C2 Ge1 Pb1 in P-6m2, #187 was studied in rev-vdW-DF2 (remark: doubtful), where its c-axis lattice parameter equals 6.728 Å.

ScBiRu2O6 in P4/mmm was studied in DFT (PBEsol), where its ρ equals 7.830 g/cm^3, its mean nearest-neighbour (NN) spacing equals 2.071 Å, its a-axis lattice constant equals 5.676 Å, its c-axis lattice parameter equals 3.634 Å and its average nearest-neighbor distance at the 6-coordinate Ru site equals 1.966 Å.

Experiment gives MoO2 (P42/mnm) a formation enthalpy of -130 kcal/mol, or -1.879 eV/atom (tetragonal, TiO2 type, 298 K). tetragonal MoO2 (starting from the P21/c structure) was studied in DFT (PBE), where its formation enthalpy equals -1.78 eV atom⁻¹.

Within SevenNet-0 (machine-learned potential), F6 Ge1 Pt1 in R-3m, #166 is found to have a single-crystal elastic constant C11 of 16.16 GPa, a single-crystal elastic constant C12 of 8.22 GPa, a single-crystal elastic constant C13 of 29.47 GPa, a single-crystal elastic constant C33 of 135.6 GPa and a single-crystal elastic constant C44 of 18.06 GPa.

Within hybrid DFT (HSE06), a sheet of BiSbSe3 is found to have a calculated band-gap energy of 1.18 eV.

Bi2SbS3 in P-3m1 (at 1 GPa) was studied in DFT (PBEsol) (remark: doubtful), where its density of states at the Fermi energy equals 0.506 states/eV per atom.

Within rev-vdW-DF2, cubic MoF6 in Im-3m, #229 (remark: doubtful) is found to have a reciprocal of the direction-averaged inverse hole effective mass of 8.580 mₑ.

A two-dimensional crystal of Cu2 S4 W1 (uniaxial ΔL/L_0 = +4% along the in-plane direction orthogonal to a shortest lattice vector) was studied in DFT (r2SCAN), where its ionization potential (IP) equals 5.88 eV.

Within MACE-MPA-0+D3(BJ) (machine-learned potential), ordered In0.5Ga0.5Se0.5Te0.5 in P-6m2, #187 (remark: without LO-TO splitting) is found to have a maximum zone-center phonon frequency (no LO-TO splitting) of 259 cm⁻¹.

Experiment gives B1 P1 (F-43m) a Poisson's ratio of 0.19. Within r2SCAN+rVV10, B1 P1 in P6_3/mmc, #194 is found to have a single-crystal elastic constant C44 of 7.65 GPa and a Voigt-Reuss-Hill Poisson ratio ν_VRH of 0.219.

ordered WSe0.5Te1.5 in P3m1, #156 (uniaxial [11-20] strain of +2.4%) was studied in rev-vdW-DF2, where its atomic volume equals 24.7 Å³ per atom.

Ge1 N2 O1 Si1 in Cm, #8 (uniaxial [010] strain of +1%) was studied in DFT (PBE), where its calculated band-gap energy equals 3.35 eV.

Measurements on SiO2 (C2/c) find a volume of 12.67 Å³/atom (298 K, diffraction). Within non-SCC DFTB (tight binding), moganite (SiO2) is found to have an atomic volume of 12.6 Å³ per atom.

Within DFT (PBEsol), Ga1 In2 P3 in Imm2, #44 (uniaxial strain ∥ [001]: -2.4%, transverse dimensions constant) is found to have an energy difference ΔE with respect to the unstrained lattice of 4.708 meV per atom and a uniaxial stress σ (positive in tension) of -2.618 GPa.

Measurements on ZnS (F-43m) find a formation enthalpy of -206.1 kJ/mol. Within PET-OMAD-S (machine-learned potential), 8H-ZnS in P63mc (started as P63mc (form 1)) is found to have a formation enthalpy of -0.83 eV atom⁻¹.

B1 Ga1 N1 P1 in P-6m2, #187 (uniaxial [11-20] strain of +0.8%) was studied in PBE+D3(BJ), where its atomic volume equals 14.9 Å³ per atom.